With SevenNet-0 (machine-learned potential), we obtain for ordered WGe0.5Si0.5O4 (space group C2/m) a lowest optical phonon at the zone centre (negative if imaginary) of 93.85 cm⁻¹.

With MACE-MPA-0 (machine-learned potential), we obtain for Sr2ZrSnO6 (space group P4/m) a lowest optical phonon at the zone centre (negative if imaginary) of 37.64 cm⁻¹.

Calculations on In4GaAlP6 (space group P3m1) with PET-OMAD-S (machine-learned potential) yield a lowest optical phonon at the zone centre (negative if imaginary) of 35.64 cm⁻¹.

With PBEsol, we obtain for W3Re (space group P2/m) a lowest optical phonon at the zone centre (negative if imaginary) of 109.2 cm⁻¹.

With PBEsol, we obtain for Sr2PbZrO6 (space group Fm-3m) (P = 5 GPa) a lowest optical phonon at the zone centre (negative if imaginary) of -201.5 cm⁻¹.

With r2SCAN, we obtain for a 2D sheet of PbBr2 a lowest optical phonon at the zone centre (negative if imaginary) of 65.56 cm⁻¹.

Calculations on Lu2Sn2O7 (space group C2/m) with SevenNet-l3i5 (machine-learned potential) yield a lowest optical phonon at the zone centre (negative if imaginary) of -58.20 cm⁻¹.

With vdW-DF-C09, we obtain for Sc2GaN3 (space group P-3m1) ((0001) biaxial strain, ε = -2.25%) a lowest optical phonon at the zone centre (negative if imaginary) of 134.5 cm⁻¹.

Calculations on ordered Ga0.625Al0.375Se (space group P3m1) (+2% biaxial strain in (0001), no Poisson relaxation) with PBE+D3(BJ) yield a lowest optical phonon at the zone centre (negative if imaginary) of 12.38 cm⁻¹.

Calculations on rock-salt LiH (ε_[111] = +0.8%, uniaxial) with PBEsol+D3(BJ) yield a lowest optical phonon at the zone centre (negative if imaginary) of 692.1 cm⁻¹, a mean electronic relative permittivity of 4.855, a long-wavelength refractive index (mean over directions) of 2.204 and a birefringence (extraordinary less ordinary index) of -0.001. In experiments on unstrained LiH (Fm-3m), the electronic permittivity is 3.61 and the refractive index is 1.9847 (at 589.2 nm, 298 K, prism refraction).

Calculations on ordered Hf0.5Ti0.5NiSn (space group Pmn21) (+4.5% biaxial strain in (100), no Poisson relaxation) with PBE yield a lowest optical phonon at the zone centre (negative if imaginary) of 69.88 cm⁻¹.

Calculations on AuBiS2 (space group P3m1) with PET-OMat-S (machine-learned potential) yield a lowest optical phonon at the zone centre (negative if imaginary) of 21.50 cm⁻¹.